compound & symmetry & system & theory & remark & result & observed \\
\hline
In$_2$NSb & R3m & (11$\bar{2}$0) face, film thickness 3.9 Å & PET-OMAD-S (machine-learned potential) & - & surface energy σ 0.21 J m-2 & - \\
Ga2PAs & P3m1 & (11-20) surface, 5.9 Å film & PBE & - & electron affinity χ 4.48 eV & - \\
rock-salt lanthanum arsenide & - & (1 1 0) face, film thickness 19.7 Å & PW91 & doubtful: it includes the strain energy of another functional's geometry & surface energy σ 1.10 J m-2 & - \\
AlGa$_2$Nb$_3$N$_8$ & Pm & - & PBE0 & - & calculated bandgap energy 3.40 eV & - \\
hafnium tetrachloride (HfCl$_4$) & P2/c & - & LDA & - & formation energy -2.18 eV/atom & formation enthalpy -991.9 kJ/mol (298 K) \\
Tl3AsSeS2 & Cm & - & PET-MAD-S 1.6 (machine-learned potential) & - & Debye temperature Θ$_D$ from the average sound velocity 109.5 K & - \\
IrRhPt$_2$O$_8$ & Immm & - & SCAN & doubtful: it includes the strain energy of another functional's geometry & energy relative to the composition-weighted average of RhPtO$_4$ and IrPtO$_4$ in their Cmmm forms -12.58 meV per atom & - \\
GaF3 & R-3c & - & PBE & - & a-axis lattice constant 5.097 Å; lattice constant c 13.38 Å & a = 5.012, c = 12.99 Å (293 K, diffraction) \\
Ge$_2$Si & P3m1 & (11$\bar{2}$0) face, d$_{slab}$ = 7.9 Å, hydrogen termination & PBE & - & ionization potential (IP) 4.52 eV & - \\
rhodium germanide (RhGe) & Pnma & (0 0 1) face, film thickness 9.7 Å & r2SCAN & - & density of states N(E) averaged over approximately E$_F$ ± 0.2 eV 0.535 states/eV per atom & - \\
ordered MgSe$_{0.25}$Te$_{0.75}$ & Cm & (0 1 0) face, film thickness 6.8 Å & LDA & - & electron affinity χ 3.36 eV & - \\
BAl$_2$P$_2$As & Imm2 & (1 0 0) face, film thickness 7.3 Å & PBE & - & ionization potential (IP) 5.53 eV & - \\
Ti$_4$C$_3$N & R$\bar{3}$m & neutral nitrogen on the carbon site (NC) (site 2 of 2), 32-atom cell, μ$_i$ = μ$_i$(pure element) & PBE & - & E$_f$ -1.86 eV & - \\
In$_2$AlAs$_2$Sb & Imm2 & - & SevenNet-0 (machine-learned potential) & - & V/N 29.6 Å^3/atom & - \\
MoNbTe$_4$ & P$\bar{6}$m2 & substitutional tungsten on the molybdenum site (WMo), 1-in-4 replacement & r2SCAN & - & density of states N(E) averaged over approximately E$_F$ ± 0.4 eV 0.415 states/eV per atom & - \\
WS2 & P63/mmc & sheet, 1 layer & LDA & - & ionization potential (IP) 5.95 eV & WS2 (R3m): ionisation energy 5.74 eV (film, 1 layer) \\
rutile germanium dioxide & - & (1 0 0) face, film thickness 6.7 Å & PBE & - & electron affinity χ 6.30 eV & - \\
orthorhombic sodium tantalate & Pnma & - & MACE-MPA-0 (machine-learned potential) & - & V/N 12.2 Å^3/atom & volume 12.54 Å³/atom (diffraction) \\
zinc chloride (ZnCl$_2$) & Pna2$_1$ & (1 0 0) face, film thickness 9.6 Å & HSE06@PBE & - & ionization potential (IP) 8.19 eV & - \\
MgCd$_4$ZnO$_6$ & Cm & - & PBE & - & V/N 12.3 Å^3/atom & - \\
TlAuP$_2$ & R3m & (11$\bar{2}$0) face, film thickness 6.1 Å & PBE+D3 & doubtful: it includes the strain energy of another functional's geometry & surface energy σ 0.49 J m-2 & - \\
Ge$_3$Si$_3$P$_4$As$_2$ & Cm & two-dimensional structure, 2 layers thick & LDA & doubtful & ionization potential (IP) 5.15 eV & - \\
WTi2VO8 & C222 & - & PBEsol & - & a-axis lattice constant 5.467 Å; cell length b 9.125 Å; lattice constant c 5.470 Å; D$_{calc}$ 5.580 g/cm^3; avg. NN distance r$_{NN}$ 1.920 Å; mean bond length at the Ti site for 6-fold coordination 1.977 Å & - \\
PbGe & F-43m & - & RPBE & - & density of states N(E) averaged over approximately E$_F$ ± 0.4 eV 0.218 states/eV per atom & - \\